Simulation summary

Within r2SCAN+rVV10, BaZnS$_2$ (C2/c, #15) is found to have a magnetic moment of 0.00 μB/atom.
AgInTe$_2$ (P$\bar{4}$m2, #115) was studied in r2SCAN+rVV10, where its formation energy equals -0.32 eV/atom. When AgInTe2 (I-42d) is measured, the formation enthalpy is -115 kJ/mol (at 298 K, by electromotive force measurements).
YInAl2O6 (Pmn21) was studied in DFT (r2SCAN), where its bulk modulus equals 214 GPa.
Within DFT (r2SCAN), the (21-30) surface of MgTaAs2 (P63/mmc) is found to have a surface energy of 1.09 J/m2.
Within DFT (r2SCAN), He at an interstitial site (He$_\text{i}$) in Y$_3$Ru$_2$ZnN (Fd$\bar{3}$m, #227) is found to have a binding energy of one added He atom of -1.13 eV, a volume that one added He atom takes up of 1.5 Å³ and a change of the cell's net moment with one He atom added of 1.02 μB.
The (10$\bar{1}$1) face of ordered TiSe$_{1.5}$S$_{0.5}$ (R$\bar{3}$m, #166) was studied in DFT (r2SCAN), where its surface energy equals 0.57 J/m2.
ordered Mg$_{0.5}$Cd$_{0.5}$As$_2$ (F222, #22) was studied in DFT (r2SCAN), where its electronic permittivity by r2SCAN equals 10.45.
Within DFT (r2SCAN), the (110) face of Gd$_3$SiON$_3$H$_2$ (Cmc2$_1$, #36) is found to have a surface energy of 0.89 J/m2.
NaMgScMoO$_6$ (C2, #5) (element: Li) was studied in DFT (r2SCAN), where its calculated band gap once filled with Li equals 0.60 eV.
Within DFT (r2SCAN), Ra$_2$BaLaPd$_4$ (P2$_1$/m, #11) is found to have a volume of 30.6 Å³/atom.
HfAuIn (P$\bar{6}$2m, #189) was studied in hybrid DFT (HSE06), where its calculated band gap equals 0.00 eV.
Within r2SCAN+rVV10, the (010) face of ordered CdSe$_{0.75}$S$_{0.25}$ (Pmn2$_1$, #31) is found to have an ionization potential of 5.98 eV.
Within DFT (r2SCAN), Ca$_{15}$Pd(O$_2$)$_{16}$ (I4/mmm, #139) is found to have a volume of 12.0 Å³/atom.
Within a learned potential, on a structure that the potential relaxed and DFT didn't, LuAuZr$_2$N$_4$ (P$\bar{3}$m1, #164) is found to have a volume by a learned potential, on a structure that it relaxed and DFT didn't of 13.59 Å³ per atom, a formation energy by a learned potential, on a structure that it relaxed and DFT didn't of -1.404 eV per atom and an energy above rivals by a learned potential, on a structure that it relaxed and DFT didn't of 114 meV per atom.
Within RPBE, the (101) face of HfCu$_6$Ga$_6$ (Immm, #71) is found to have an adsorption energy of whole NH3 in RPBE of -0.93 eV.
Within hybrid DFT (HSE06), TlGa$_2$AlAs$_4$ (I$\bar{4}$, #82) is found to have a magnetic moment of 0.00 μB/atom.
Within DFT (r2SCAN), Ta$_2$WAu (Fm$\bar{3}$m, #225) is found to have a shear modulus of 61 GPa and a Young's modulus of 168 GPa.
Within r2SCAN+rVV10, the (100) surface of MgGeSb2 (I-42d) is found to have a surface energy of 0.64 J/m2.
Within DFT (r2SCAN), NiAs-type TiAs (P6$_3$/mmc, #194) is found to have a bulk modulus of 125 GPa.
A (1 1 2) slab of orthorhombic AlCuBO4 (Pnma) was studied in r2SCAN+U, where its surface energy equals 1.27 J/m2.
Within DFT (r2SCAN), the (10$\bar{1}$4) face of Sr$_3$BeO$_4$ (R$\bar{3}$c, #167) is found to have a surface energy of 0.94 J/m2.
Within DFT (r2SCAN), Pt$_2$CuAg (R$\bar{3}$m, #166) is found to have a formation energy of -0.13 eV/atom.
PtRuP$_8$F$_{24}$ (R3m, #160) was studied in HSE06+D3, where its calculated band gap equals 2.29 eV.
The (121) face of InRhO$_3$ perovskite (on: cation) was studied in DFT (r2SCAN) (remark: with the H2O split), where its adsorption energy of H2O on a metal or metalloid ion equals -2.25 eV and its adsorption energy of CO on a metal or metalloid ion less that of H2O equals 0.10 eV.